Calculated properties

In the lab, SnO2 (P42/mnm) at ambient pressure shows a volume of 11.92 Å³/atom (diffraction). According to revPBE+D3, rutile SnO2 (at p = 12 GPa) has a V/N of 12.1 Å3/atom. Experimentally, Tc (P63/mmc) has a volume of 14.30 Å³/atom (diffraction). At the r2SCAN meta-GGA level, hcp Tc shows a V/N of 14.2 Å3/atom. In experiments on unstrained ZnO (P63mc), the volume is 11.80 Å³/atom (diffraction). According to PET-MAD-S 1.6 (machine-learned potential), wurtzite ZnO (P63mc) (-1.6% biaxial strain in the (0001) plane) has a V/N of 11.6 Å3/atom. As measured, SrS (Fm-3m) has a volume of 27.27 Å³/atom (diffraction). According to LAK, rock-salt SrS (Fm-3m) has a V/N of 28.0 Å3/atom. Experimentally, ScB2 (P6/mmm) at ambient pressure has a volume of 10.08 Å³/atom (diffraction). According to PET-MAD-S 1.6 (machine-learned potential), AlB2-type ScB2 (P6/mmm, #191) (at p = 6 GPa) has a V/N of 9.7 Å3/atom. At the PET-MAD-S 1.6 (machine-learned potential) level, NaTl-type LiAl (at p = 10 GPa) shows a V/N of 13.4 Å3/atom. At the GGA-PBEsol level, Al4As3Sb (P3m1) shows a V/N of 24.4 Å3/atom. According to DFT-LDA, CsCl-type CoAl has a V/N of 10.9 Å3/atom. In experiments on BaI2 (Pnma), the volume is 42.18 Å³/atom (diffraction). According to GGA-PBEsol, orthorhombic BaI2 (Pnma) has a V/N of 40.5 Å3/atom. When unstrained MgF2 (P42/mnm) is measured, the volume is 10.87 Å³/atom (diffraction). According to PET-MAD-S 1.6 (machine-learned potential), sellaite (MgF2) (uniaxially strained by +2% along [001]) has a V/N of 10.9 Å3/atom. At the EAM (force field) level, Ti2PtAl (I4/mmm) (remark: doubtful: it relaxed to a cell whose proportions differ from the given one's by over 8%) shows a V/N of 16.5 Å3/atom. At the GGA-PBE level, TaMo2 (I4/mmm) shows a V/N of 16.5 Å3/atom. At the GGA-PBEsol level, tetragonal HgMgBi (P4/nmm, #129) shows a V/N of 25.1 Å3/atom. According to PET-OMat-S (machine-learned potential), tetragonal Mo2TaWN2 (P4mm, #99) has a V/N of 12.3 Å3/atom. According to r2SCAN meta-GGA, AgAu3 (P-3m1) has a V/N of 17.5 Å3/atom. According to PET-MAD-S 1.6 (machine-learned potential), hexagonal TiRhAl2 (P-6m2, #187) has a V/N of 15.3 Å3/atom. In the lab, LaP (Fm-3m) at ambient pressure shows a volume of 27.34 Å³/atom (diffraction). At the BLYP level, rocksalt LaP (Fm-3m, #225) (at p = 4 GPa) shows a V/N of 27.8 Å3/atom. At the GFN1-xTB (tight binding) level, zincblende AlP shows a V/N of 21.5 Å3/atom. At the GGA-PBEsol level, Ti2RuC (P63/mmc) shows a V/N of 12.3 Å3/atom. At the MACE-MPA-0 (machine-learned potential) level, rhombohedral B2PSb (R3m, #160) (uniaxially strained by -1.5% along [0001]) shows a V/N of 15.0 Å3/atom. Measurements on NaSbF6 (Fm-3m) at ambient pressure find a volume of 17.13 Å³/atom (diffraction). According to GGA-PBEsol, cubic NaSbF6 (Fm-3m, #225) (at p = 5 GPa) has a V/N of 16.1 Å3/atom. As measured, unstrained ZnTe (P63mc) has a volume of 27.59 Å³/atom (diffraction). At the GGA-PBEsol level, hexagonal ZnTe (P6_3mc, #186) ((0001) in-plane biaxial strain of -1.2%) shows a V/N of 27.5 Å3/atom. At the GGA-PBE level, InAl2NAs2 (I-4m2) shows a V/N of 19.6 Å3/atom. According to PBE+D3(BJ), rock-salt CaSe (Fm-3m) (at 2 GPa) has a V/N of 24.4 Å3/atom.